A sheet of W2MoS6 (-1% biaxial strain in its plane) was studied in DFT-PBEsol, where its theoretical smallest direct gap equals 1.971 eV.
zinc-blende BP (#216) was studied in GFN1-xTB (tight binding), where its electron effective mass equals 0.52 m_e. In experiments on it, the electron mass is 0.67 m_e (zincblende, 300 K).
tetragonal Pb3STe2 (#139) (ordered, space group I4/mmm) was studied in DFT-PBEsol, where its volume equals 31.0 Å³/atom.
Within DFT-PBE, cubic spinel Ge3N4 is found to have a volume of 10.3 Å³/atom.
Within SevenNet-0 (machine-learned potential), orthorhombic GaIn2P3 (#44) (remark: without LO-TO splitting) is found to have a highest zone-center phonon of 349 cm-1.
fluorite-type CuAl2 (biaxial ε∥ = -3%, (001) plane) was studied in EAM (force field), where its energy relative to the unstrained cell equals 25.61 meV/atom and its mean in-plane stress, positive in tension equals -8.586 GPa.
Within DFT-PBE, InAlAsSb (Pmm2) (-0.5% biaxial strain in the (001) plane) is found to have a lowest optical phonon at the zone centre (negative if imaginary) of 57.28 cm⁻¹.
Within PET-OMAD-S (machine-learned potential), tetragonal PbHgNa2Li4 (#123) is found to have a shear modulus (Hill average) of 9.91 GPa, a Young's modulus (Hill average) of 25.72 GPa, an elastic constant C11 of 45.22 GPa, an elastic constant C12 of 2.10 GPa, an elastic constant C13 of 15.42 GPa and an elastic constant C33 of 33.85 GPa.
Within BLYP, rhombohedral Nb2CN (#166) is found to have a density of states within about 0.2 eV of the Fermi level of 0.315 states/eV per atom and a mean Fermi velocity of 7.070 10⁵ m/s.
trigonal ZrTaN2 (#156) was studied in DFT-PBEsol, where its density of states within about 0.2 eV of the Fermi level equals 0.710 states/eV per atom and its mean Fermi velocity equals 2.897 10⁵ m/s.
Within optB88-vdW, Sr2HfPbO6 (Fm-3m) (at 3 GPa) is found to have a theoretical smallest direct gap of 2.749 eV.
orthorhombic Ta2O5 (#65) (initial space group Cmmm) was studied in MACE-MPA-0 (machine-learned potential), where its volume equals 14.2 Å³/atom. Experimentally, Ta2O5 (Pmmm) has a volume of 12.73 Å³/atom (diffraction).
trigonal GaInSbCl (#156) (pressurized to 3 GPa) was studied in rev-vdW-DF2, where its density of states within about 0.2 eV of the Fermi level equals 0.352 states/eV per atom.
Within DFT-PBE, orthorhombic PtIr3 (#65) (uniaxially strained by +1.6% along [100]) is found to have a longest distance from Ir to its first shell of neighbours of 2.792 Å and a mean transverse strain of -0.431 %.
orthorhombic WTaN2 (#25) (biaxial ε∥ = -1.5%, (001) plane) was studied in DFT-r2SCAN, where its longest distance from W to its first shell of neighbours equals 2.199 Å and its strain normal to the (001) plane equals 0.985 %.
rhombohedral RuLaBa2O6 (#148) was studied in DFT-PBEsol (remark: not the ground state), where its lattice constant a equals 6.049 Å, its lattice constant c equals 14.50 Å, its density equals 6.620 g/cm³ and its mean distance to the nearest neighbour equals 2.147 Å.
rhombohedral TlDySeTe (#160) was studied in MACE-MPA-0 (machine-learned potential), where its volume equals 32.5 Å³/atom.
Within PBE+D3(BJ), trigonal Mo2Nb2SSe7 (#156) is found to have a formation energy of -0.80 eV/atom.
trigonal AlGaAsSb (#156) was studied in AM05, where its theoretical band gap equals 0.00 eV.
Within DFT-r2SCAN, body-centered cubic Al (remark: doubtful) is found to have a mean Fermi velocity of 16.78 10⁵ m/s.
monoclinic Ga3InN2As2 (#6) (uniaxially strained by -0.5% along [010]) was studied in DFT-PBE, where its density of states within about 0.2 eV of the Fermi level equals 0.125 states/eV per atom, its energy relative to the unstrained cell equals 0.146 meV/atom and its uniaxial stress, positive in tension equals -0.527 GPa.
rhombohedral AlBNAs (#160) (biaxial ε∥ = -2.25%, (0001) plane) was studied in RPBE (remark: doubtful: the gap is so narrow that the bands may be crossed or inverted), where its theoretical smallest direct gap equals 0.538 eV.
Within WC, orthorhombic Ni2CoFeB2 (#42) is found to have a density of states within about 0.2 eV of the Fermi level of 0.931 states/eV per atom, a spin polarisation near the Fermi level of -37.60 % and a largest spin moment on one atom of 1.982 μB.
Within WC, hexagonal AgRu (#187) is found to have a density of states within about 0.2 eV of the Fermi level of 1.416 states/eV per atom and a spin polarisation near the Fermi level of -0.18 %.